Simulation summary

At the PET-OMAD-S (machine-learned potential) level, SrLaCu$_{2}$In$_{12}$ (space group I4/mmm, tetragonal) shows a C$_{44}$ of 11.74 GPa, a Poisson's ratio (Voigt–Reuss–Hill average) of 0.378, a longitudinal sound speed in the polycrystalline material of 3.044 km/s, a transverse sound velocity v$_{t}$ of the polycrystalline aggregate of 1.349 km/s and a θ$_{D}$ from the mean sound velocity of 155.1 K.

According to PBEsol, Hf2MoPt (space group P4/mmm) has a density of states within about 0.2 eV of the Fermi energy of 0.687 states/eV per atom, a mean carrier speed at the Fermi energy of 4.122 10⁵ m/s, a shear modulus (VRH average) of 71.41 GPa, an E$_{Hill}$ of 190.2 GPa, a C$_{11}$ of 285.9 GPa and a C$_{12}$ of 157.3 GPa.

According to HSE06, SrCaIrGaO$_{6}$ (space group Cm, monoclinic) (+2% uniaxial strain along [001], other dimensions held) has a maximum local spin moment of 1.240 Bohr magnetons.

According to PET-MAD-S 1.6 (machine-learned potential), In$_{2}$Al$_{5}$As$_{6}$Sb (space group R3m, rhombohedral) (+1.5% uniaxial strain along [1-100], other dimensions held) has a strain energy of 1.876 meV/atom and a uniaxial normal stress (compression negative) of 1.589 GPa.

According to EAM (force field), Co$_{3}$Ag$_{4}$Cu (space group P2/m, monoclinic) (+1% biaxial strain in the (001) plane) has an average volume per atom of 14.6 Å3/atom.

At the PBEsol level, Zr$_{3}$NbAl$_{2}$N$_{2}$ (space group P3m1, trigonal) shows a ΔH$_{f}$ of -1.12 eV per atom.

According to r2SCAN, CdCr$_{2}$Si$_{2}$O$_{8}$ (space group P$\bar{3}$c1, trigonal) has a maximum local spin moment of 2.800 Bohr magnetons.

At the HSE06 level, Cu$_{2}$MnHfS$_{4}$ (space group Fmm2, orthorhombic) shows a maximum local spin moment of 4.451 Bohr magnetons.

According to PET-MAD-S 1.6+D3(BJ) (machine-learned potential), Cu$_{2}$TiF$_{6}$ (space group P$\bar{3}$1m, trigonal) (remark: doubtful: the cell is unstable against strain in DFT) has a C$_{11}$ of 95.14 GPa, a C$_{12}$ of 91.38 GPa, a C$_{13}$ of 90.65 GPa, a C$_{33}$ of 129.3 GPa and a C$_{44}$ of -26.34 GPa.

At the TM level, Ti$_{3}$Pt$_{2}$Ni (space group P2$_{1}$/m, monoclinic) shows a density of states within about 0.4 eV of the Fermi energy of 0.915 states/eV per atom.

According to PET-MAD-S 1.6+D3(BJ) (machine-learned potential), Zn$_{2}$Al$_{2}$S$_{2}$Se$_{3}$ (space group P$\bar{3}$m1, trigonal) has an average volume per atom of 20.9 Å3/atom.

According to r2SCAN, TaTi3C2Ge2 (space group Pmm2) (-0.8% uniaxial strain along [001]) has a strain energy of 0.807 meV/atom and a uniaxial normal stress (compression negative) of -2.035 GPa.

At the MEAM (force field) level, Mn3FeCo2 (space group P4/mmm) shows an average volume per atom of 11.6 Å3/atom.

According to PBEsol, HfCr$_{2}$In (space group P4/mmm, tetragonal) (remark: not the ground state) has a shear modulus (VRH average) of 59.93 GPa, an E$_{Hill}$ of 154.6 GPa, a C$_{11}$ of 185.4 GPa, a C$_{12}$ of 72.84 GPa, a C$_{13}$ of 103.3 GPa and a C$_{33}$ of 174.5 GPa.

At the optB88-vdW level, Mg$_{4}$IrPtAl$_{2}$ (space group P$\bar{6}$m2, hexagonal) (at 4 GPa) shows a density of states within about 0.2 eV of the Fermi energy of 0.439 states/eV per atom.

At the PBEsol level, MnFe$_{4}$Co$_{4}$Ni (space group P4mm, tetragonal) (-1.5% uniaxial strain along [110]) shows a density of states within about 0.2 eV of the Fermi energy of 1.513 states/eV per atom, a spin polarisation of the electronic states near the Fermi level of 12.16 %, a maximum local spin moment of 2.256 Bohr magnetons, a strain energy of 4.615 meV/atom and a uniaxial normal stress (compression negative) of -3.700 GPa.

According to GAM, Sc2Au2Zn3 (space group C2/m) (remark: doubtful: it includes the strain energy of another functional's geometry) has a ΔH$_{f}$ of -0.21 eV per atom.

According to MN12-SX, Pb2Sc2O5 (space group P4/mmm) has a computed smallest direct gap of 1.835 eV.

At the r2SCAN level, Ir$_{3}$AgCu$_{4}$ (space group Cm, monoclinic) shows a density of states within about 0.2 eV of the Fermi energy of 1.014 states/eV per atom.

According to HSE06, pyrochlore Lu$_{2}$Pt$_{2}$O$_{7}$ (-3.6% biaxial strain in the (111) plane) has a computed band gap of 3.18 eV.

At the PBEsol level, AgAl$_{3}$In$_{2}$Se$_{8}$ (space group P$\bar{4}$, tetragonal) shows a ΔH$_{f}$ of -0.62 eV per atom.

At the r2SCAN level, BaCrO4 (space group I41/a) (-1.5% uniaxial strain along [100]) shows a computed band gap of 2.69 eV. As measured, unstrained BaCrO4 (Pnma) has a band gap of 2.63 eV.

According to PET-OMat-S (machine-learned potential), TaPd3 (space group Pmmn) has an average volume per atom of 15.5 Å3/atom. As measured, TaPd3 (I4/mmm) has a volume of 15.01 Å³/atom (diffraction).

At the rVV10+U level, LaMnSbO$_{6}$ (space group P312, trigonal) (+1% biaxial strain in the (0001) plane) shows a net magnetic moment μ of 0.33 μ_B/atom.

According to r2SCAN, BaCo$_{2}$Si (space group Pmmn, orthorhombic) has a density of states within about 0.2 eV of the Fermi energy of 0.352 states/eV per atom, a spin polarisation of the electronic states near the Fermi level of 13.05 % and a maximum local spin moment of 1.620 Bohr magnetons.

At the LDA level, perovskite KMgF3 (space group Pm-3m) shows a computed smallest direct gap of 7.250 eV.

At the GFN1-xTB (tight binding) level, WSSe (space group P$\bar{6}$m2, hexagonal) (P-6m2 order with 7% unlike pairs) (remark: doubtful: it relaxed to a cell whose proportions differ from the given one's by over 8%) shows an average volume per atom of 17.8 Å3/atom.

According to LDA, Ba$_{2}$InGaO$_{5}$ (space group Cm, monoclinic) (+1% biaxial strain in the (001) plane) has a hole effective mass (harmonic mean over directions) of 3.735 m_e.

According to LDA, TiVPtS$_{6}$ (space group Cm, monoclinic) (-3% biaxial strain in the (010) plane) has a maximum local spin moment of 0.817 Bohr magnetons, a strain energy of 12.61 meV/atom and an average in-plane normal stress (+ tensile, − compressive) of -4.238 GPa.

According to rVV10, tantalum(IV) sulfide (TaS$_{2}$) (space group R3m, rhombohedral) (at 6 GPa) has a density of states within about 0.2 eV of the Fermi energy of 0.777 states/eV per atom and a mean carrier speed at the Fermi energy of 2.749 10⁵ m/s.

According to PBEsol, CoPdNi$_{3}$ (space group Imm2, orthorhombic) (+2.4% uniaxial strain along [001]) has a unit-cell parameter a of 2.543 Å, a lattice parameter b of 3.450 Å, a c lattice constant of 12.99 Å, a density ρ of 9.945 g cm⁻³, an average nearest-neighbor distance of 2.456 Å and a shortest center-to-vertex distance in the Co coordination polyhedron of 2.420 Å.

According to HSE06, CsInMo$_{2}$O$_{8}$ (space group P$\bar{3}$m1, trigonal) (-2.4% uniaxial strain along [11-20]) has a computed smallest direct gap of 5.717 eV, a strain energy of 2.298 meV/atom and a uniaxial normal stress (compression negative) of -1.385 GPa.